{"compound": "Fr2RbNbTe4(100) slab", "space_group": "I-42m, no. 121", "system": "9.2 Å thick film", "method": "r²SCAN+SOC", "remark": "doubtful: it includes the strain energy of another functional's geometry", "specific surface energy [J/m2]": 0.14}
{"compound": "chalcopyrite CuAlSe2", "system": "Te_Al, 25% Te doping", "method": "DFT-PBEsol", "cell parameter a [angstrom]": 5.613, "c lattice constant [angstrom]": 11.28, "mean dopant-site bond length (CN = 4) [angstrom]": 2.730, "change in average atomic volume [%]": 4.359}
{"compound": "Pb4SnSe5(100) slab", "space_group": "C2/m, no. 12", "system": "12.4 Å thick film", "method": "DFT-PBEsol", "IP [eV]": 4.55}
{"compound": "PtAg", "system": "(110)-oriented film, approx. thickness: 8 Å, orientation: {100} (parent cubic basis)", "method": "rev-vdW-DF2", "E_vac − E_F [eV]": 5.18}
{"compound": "SrPS3", "space_group": "P2_1/c, no. 14", "system": "Sn_P, 12.5% Sn doping", "method": "DFT-PBEsol", "total spin moment per cell [Bohr magnetons]": 1, "highest spin magnetic moment among all atomic sites [Bohr magnetons]": 0.092}
{"compound": "Sc3Ru2Co", "space_group": "C2/m, no. 12", "system": "Fe_Ru, substitution level 1/8", "method": "MACE-MPA-0 (machine-learned potential)", "substitution energy [eV]": 1.05}
{"compound": "Ti5Rh4Pt", "space_group": "P4/mmm", "method": "r²SCAN+SOC", "remark": "doubtful: it includes the strain energy of another functional's geometry", "E_form [eV/atom]": -0.82}
{"compound": "UPTe", "space_group": "I4/mmm, no. 139", "experimental value": "ordered moment 1.44 μB (for U, 4.2 K, neutron powder diffraction)", "method": "PBEsol+SOC", "remark": "doubtful", "near-Fermi-level density of states (DOS, window half-width ≈ 0.2 eV) [states/eV per atom]": 1.808, "highest spin magnetic moment among all atomic sites [Bohr magnetons]": 0.985, "maximum absolute m_orb over all atomic sites [Bohr magnetons]": 1.491}
{"compound": "Y3Mn2Ge7", "space_group": "Cmmm", "system": "Si substituting for Ge (site 2 of 4), 7.14% Si", "method": "DFT (LDA)", "near-Fermi-level density of states (DOS, window half-width ≈ 0.4 eV) [states/eV per atom]": 0.589}
{"compound": "Fr2TlTaO4", "space_group": "Imm2, no. 44", "system": "S_O (5-fold site), 6.25% S doping", "method": "DD-RSH-CAM", "calculated maximum bandgap in the neighbourhood of the Fermi energy [eV]": 5.944, "calculated electronic gap between occupied and empty levels [eV]": 5.944}
{"compound": "ordered MgPb2S1.5Se1.5", "space_group": "P1, no. 1", "method": "DFT-r2SCAN", "calculated maximum bandgap in the neighbourhood of the Fermi energy [eV]": 0.836, "calculated electronic gap between occupied and empty levels [eV]": 0.836}
{"compound": "ordered Sr0.5Ca0.5SnTe2", "space_group": "P2/m, no. 10", "system": "Ga_Sn (site 1 of 2), substitution level 1/8", "method": "DFT-r2SCAN", "substitution energy [eV]": 0.76}
{"compound": "BaZnAl2", "space_group": "R-3m, no. 166", "method": "OFR2", "remark": "doubtful: it includes the strain energy of another functional's geometry", "E_form [eV/atom]": -0.21}
{"compound": "ordered Mg0.4Cd0.6Te", "space_group": "Imm2, no. 44", "method": "DFT-PBEsol", "E_form [eV/atom]": -0.56}
{"compound": "Y3PdCu2", "space_group": "P4/mmm, no. 123", "system": "neutral V_Y (next to 4 Cu and 4 Pd), 24-atom supercell", "method": "AM05", "near-Fermi-level density of states (DOS, window half-width ≈ 0.4 eV) [states/eV per atom]": 0.754}
{"compound": "SrLa2Ag2Al7", "space_group": "C2/m", "system": "neutral H interstitial, 36-atom cell, from the pure elements", "method": "PET-OMAD-S (machine-learned potential)", "energy of formation [eV]": -0.07}
{"compound": "Mg11YCu", "space_group": "C2/m, no. 12", "system": "neutral Cu_Mg (next to 1 Cu, 12 Mg and 1 Y), 52-atom supercell", "method": "DFT-HSE06", "near-Fermi-level density of states (DOS, window half-width ≈ 0.4 eV) [states/eV per atom]": 0.424}
{"compound": "SrSbAsO6", "space_group": "P312", "system": "(11-20) surface, 10.2 Å film", "method": "HSEsol", "E_vac − E_CBM [eV]": 4.19}
{"compound": "Hf2TiO6(001) slab", "space_group": "P4_2/mnm, no. 136", "system": "4.7 Å thick film", "method": "r²SCAN+D3(BJ)", "calculated E_g [eV]": 2.62}
{"compound": "ZnSnPSb", "space_group": "Cc, no. 9", "method": "B1WC", "volume [Å³ per atom]": 26.0}
{"compound": "LaNi2Ga", "system": "(10-10)-oriented film, thickness: approx. 11 Å, indexing: ordered cell", "method": "DFT-PBEsol", "remark": "doubtful", "near-Fermi-level density of states (DOS, window half-width ≈ 0.2 eV) [states/eV per atom]": 0.730}
{"compound": "ScHfPd6", "space_group": "P4/mmm, no. 123", "system": "Cu_Pd (next to 8 Pd and 4 Sc), substitution level 1/24", "method": "r²SCAN+rVV10", "remark": "doubtful", "near-Fermi-level density of states (DOS, window half-width ≈ 0.4 eV) [states/eV per atom]": 0.181}
{"compound": "TiPdNiAu(100) slab", "space_group": "I-4m2, no. 119", "system": "7.7 Å thick film", "method": "optB86b-vdW", "E_vac − E_F [eV]": 4.69}
{"compound": "ordered CdSe0.25Te0.75", "space_group": "Amm2, no. 38", "method": "DFT (LDA)", "effective mass of electrons [mₑ]": 0.04}
{"compound": "FeCoNi3", "space_group": "Cm, no. 8", "method": "DFT-r2SCAN", "K_0 [GPa]": 209}
{"compound": "LaY2In", "space_group": "I-4m2, no. 119", "method": "DFT-PBEsol", "Debye temperature from elastic wave velocities [K]": 225.2}
{"compound": "Pt3In2", "space_group": "P6_3/mmc, no. 194", "system": "Fe_In (site 3 of 3), substitution level 1/16", "method": "DFT-r2SCAN", "near-Fermi-level density of states (DOS, window half-width ≈ 0.4 eV) [states/eV per atom]": 0.250, "spin polarisation of the electronic states near the Fermi level [%]": -10.75, "total spin moment per cell [Bohr magnetons]": 4.339, "highest spin magnetic moment among all atomic sites [Bohr magnetons]": 3.676}
{"compound": "ordered W0.25Mo0.75(110) slab", "space_group": "Fm-3m, no. 225", "system": "6.7 Å thick film", "method": "DFT-r2SCAN", "specific surface energy [J/m2]": 3.26}
{"compound": "TlGeF2Br", "space_group": "P21/m", "system": "sheet, 3 layers", "method": "HISS+SOC", "remark": "doubtful: the cell may not be fully relaxed", "calculated direct gap E_g,dir [eV]": 3.712}
{"compound": "scheelite-type CaMoO4", "system": "Pd_Ca, substitution level 1/4", "method": "DFT-r2SCAN", "total spin moment per cell [Bohr magnetons]": 2, "highest spin magnetic moment among all atomic sites [Bohr magnetons]": 1.354}
{"compound": "CaCoMnGe2", "space_group": "I-4m2", "system": "(100) surface, 5.9 Å film", "method": "DFT (LDA)", "remark": "doubtful: it includes the strain energy of another functional's geometry", "specific surface energy [J/m2]": 1.75}
{"compound": "In2BPAs2", "space_group": "Imm2, no. 44", "system": "neutral P_i, 30-atom supercell", "method": "DFT-HSE06", "near-Fermi-level density of states (DOS, window half-width ≈ 0.4 eV) [states/eV per atom]": 0.091}